GGA-PBE run on tetragonal InGaN2 [P-4m2], +2% uniaxial strain parallel to [110] finished: volume = 14.0 Å³ per atom
GGA-PBEsol run on orthorhombic Co2Ge (dicobalt germanide) [Pnma], biaxial ε_∥ = -2%, (010) plane finished: volume = 10.9 Å³ per atom
PET-OMat-S (machine-learned potential) run on rhombohedral LiFePO4 (LFP) [R-3] (remark: not the ground state) finished: volume = 11.9 Å³ per atom [expt.: LiFePO4 (Pnma): volume 10.40 Å³/atom (293 K, diffraction)]
MACE-MPA-0 (machine-learned potential) run on monoclinic BaGa2O4 (barium gallate) [Cc] finished: volume = 16.5 Å³ per atom
GGA-PBEsol run on cubic Ni3S4 (trinickel tetrasulfide) [Fd-3m] finished: volume = 14.4 Å³ per atom [expt.: volume 16.05 Å³/atom (diffraction)]
DFT-LDA run on InGaSe2 [R3m], +1% biaxial strain in the (0001) plane finished: volume = 26.1 Å³ per atom
GGA-PBEsol run on monoclinic Cu3Sn2Sb2 [Cm] finished: volume = 19.7 Å³ per atom
PET-OMat-S (machine-learned potential) run on monoclinic Ru2CuNi [P2/m], external pressure of 5 GPa finished: volume = 12.5 Å³ per atom
GGA-PBEsol run on monoclinic SbGa2Al3N6 [Cm] (remark: doubtful: the cells may differ in a second way, such as a distortion that only some of them made, so their differences needn't come from the stated change) finished: volume = 11.9 Å³ per atom
GGA-PBEsol run on tetragonal BaTe3 (barium tritelluride) [P-42_1m] finished: volume = 33.3 Å³ per atom
r²SCAN run on trigonal Ga2AlSb3 [P3m1] finished: volume = 29.1 Å³ per atom
GGA-PBEsol run on rhombohedral GaInO3 [R-3] finished: volume = 11.2 Å³ per atom [expt.: GaInO3 (P63/mmc): volume 11.42 Å³/atom (diffraction)]
PBE+D3(BJ) run on TaMoAs2I2 [Cm] finished: volume = 22.4 Å³ per atom
GGA-PBE run on orthorhombic Zr2CSi [Pmmn], external pressure of 4.5 GPa finished: volume = 15.7 Å³ per atom
PET-OMAD-S (machine-learned potential) run on tetragonal ZrSF2 [P4/mmm] finished: volume = 21.0 Å³ per atom
GGA-PBE run on 4H-Cu [P63/mmc] finished: volume = 12.1 Å³ per atom [expt.: Cu (Fm-3m): volume 11.81 Å³/atom (diffraction)]
PBE+U run on orthorhombic GdNiAl3 [Pnma] finished: volume = 17.8 Å³ per atom
r²SCAN run on CaSrTi2O6 [Amm2] finished: volume = 11.8 Å³ per atom
GGA-PBEsol run on monoclinic SnSi4C2Ge3 [Cm], biaxial ε_∥ = -2%, (001) plane finished: volume = 16.9 Å³ per atom
DFT-LDA run on rock-salt GeSe [Fm-3m], at 1 GPa finished: volume = 20.7 Å³ per atom [expt.: GeSe (Pnma) at ambient pressure: volume 22.91 Å³/atom (diffraction)]
MACE-MPA-0 (machine-learned potential) run on orthorhombic SiO2 (silicon dioxide) [Pna2_1], +1.5% uniaxial strain parallel to [001] finished: volume = 15.9 Å³ per atom [expt.: unstrained SiO2 (P3221): volume 12.57 Å³/atom (diffraction)]
GGA-PBE run on trigonal Hf2N2S [P-3m1] finished: volume = 14.3 Å³ per atom
WC run on rhombohedral SnGeS2 [R-3m] finished: volume = 21.8 Å³ per atom
GGA-PBE run on orthorhombic In3AlSbAs3 [Pmm2] finished: volume = 29.7 Å³ per atom
PET-OMat-S (machine-learned potential) run on orthorhombic PdNiSi2 [Pmn2_1] finished: volume = 13.6 Å³ per atom
GGA-PBEsol run on tetragonal Pb3Au2O5F2 [I4/mmm] finished: volume = 15.4 Å³ per atom
GGA-PBEsol run on monoclinic TaMoCo3Ni3 [Pm], biaxial ε_∥ = -1.5%, (001) plane finished: volume = 11.3 Å³ per atom
GGA-PBEsol run on tetragonal WNi [P4/mmm], biaxial ε_∥ = -1.2%, (001) plane finished: volume = 12.9 Å³ per atom
PET-OMAD-S (machine-learned potential) run on tetragonal Sc2AlN3 [I4/mmm] finished: volume = 10.3 Å³ per atom
GGA-PBEsol run on trigonal Nb6WC2N5 [P3m1], biaxial ε_∥ = +0.5%, (0001) plane finished: volume = 10.8 Å³ per atom
r2SCAN+rVV10 run on hexagonal BAs (boron arsenide) [P-6m2] finished: volume = 18.6 Å³ per atom [expt.: BAs (F-43m): volume 13.63 Å³/atom (diffraction)]
GGA-PBEsol run on Cd3Se2Te [P3m1], +2% biaxial strain in the (0001) plane finished: volume = 30.7 Å³ per atom